crystal  symmetry  system  theory  remark  result  experiment
CdMgRb₂As₂  P-4m2  -  DFT-r2SCAN  -  harmonic mean of the directional hole effective masses 0.517 m_0  -
triclinic CaGe₂O₅  -  -2% biaxial strain in the (100) plane  DFT-HSE06  without LO-TO splitting  top zone-centre optical mode 922 1/cm  -
InAgAuMg  F-43m  on the lattice of MgIrAgIn  DFT-PBEsol  -  DOS within ~0.2 eV of E_F 0.206 states/eV per atom; average Fermi velocity 13.81 10⁵ m/s; directionally averaged bare plasma frequency 7.870 eV; (ρλ)_avg over directions 11.26 10⁻¹⁶ Ω m²  -
Ga₃GeCN₃  Pm  -  r2SCAN+D3(BJ)-ATM  -  volume 11 Å³/atom  -
LiInS2  I41/amd  -  SevenNet-l3i5 (machine-learned potential)  -  G_Hill 29.62 GPa; E_VRH 73.60 GPa; second-order elastic constant C11 98.59 GPa; second-order elastic constant C12 31.66 GPa; second-order elastic constant C13 28.75 GPa; second-order elastic constant C33 63.54 GPa  -
Rh2ZnIn  P4/mmm  -2% biaxial strain in the (110) plane  DFT-HSE06  -  DOS within ~0.2 eV of E_F 0.258 states/eV per atom; average Fermi velocity 7.671 10⁵ m/s; strain energy per atom 13.56 meV per atom; ⟨σ_∥⟩ (tension positive) -7.610 GPa  -
Y3Sc2GaN6  C2/m  -  DFT-r2SCAN  -  harmonic mean of the directional hole effective masses 0.430 m_0  -
ZnIr₂V  P4/mmm  -2% biaxial strain in the (001) plane  DFT-HSE06  -  volume 13 Å³/atom  -
defect zincblende Si₃P₄  -  -  MACE-MPA-0 (machine-learned potential)  -  lowest ω_opt(Γ) (< 0 if imaginary) 121.8 1/cm  -
Al₂Ni₃Si  P4/mmm  -  LDA+SOC  -  DOS within ~0.2 eV of E_F 0.330 states/eV per atom  -
Ra₂Ba₄As₃I₃  P-1  -  PET-MAD-S 1.6 (machine-learned potential)  -  ΔH_f -1.8 eV per atom  -
Sn₈S₃SeTe₄  R-3m  -  DFT-r2SCAN  -  volume 29 Å³/atom  -
rocksalt ZrC  Fm-3m  -  SG4  -  volume 13 Å³/atom  volume 12.98 Å³/atom (298 K, diffraction)
Zn₃Hg₄CdTe₈  P3m1  -  Stillinger-Weber (force field)  -  second-order elastic constant C44 14.28 GPa; Poisson's ratio (Voigt–Reuss–Hill average) 0.336; aggregate compressional wave velocity V_P 3.164 km/s; isotropic aggregate V_S 1.574 km/s; θ_D from elastic constants 166.4 K  -
AlGa₃PAs₃  R3m  +2.4% biaxial strain in the (11-20) plane, other dimensions held  DFT-HSE06  without LO-TO splitting  top zone-centre optical mode 366 1/cm  -
Al₂In₂N₃P  Cm  +1.5% uniaxial strain along [001]  BEEF-vdW  -  lowest ω_opt(Γ) (< 0 if imaginary) 88.53 1/cm  -
ZnMgSSe  R3m  -  DFT-HSE06  -  theoretical band-gap energy 2.7 eV  -
TiCs₂F₄Cl₂  C2/m  at 2 GPa  DFT-HSE06  -  theoretical band-gap energy 4.8 eV  -
GaSc₂P  Cmcm  +1% biaxial strain in the (001) plane, other dimensions held  DFT-PBEsol  without LO-TO splitting  top zone-centre optical mode 363 1/cm  -
PbNi₂Pt  I-4m2  -  DFT-r2SCAN  -  ΔH_f 0.1 eV per atom  -
HfO₂  Pca2₁  -1% biaxial strain in the (001) plane  DFT-PBEsol  without LO-TO splitting  top zone-centre optical mode 741 1/cm  unstrained HfO2 (P21/c): highest zone-centre phonon 773 cm⁻¹ (Raman scattering)
CuSn  P6/mmm  -  DFT-HSE06  -  theoretical band-gap energy 0.0 eV  -
AuTa  P4/nmm  -  optB88-vdW  -  volume 18 Å³/atom  -
GaTiSi  Cmcm  -2.4% biaxial strain in the (001) plane  DFT (LDA)  -  DOS within ~0.2 eV of E_F 0.490 states/eV per atom; strain energy per atom 13.48 meV per atom; ⟨σ_∥⟩ (tension positive) -6.712 GPa  -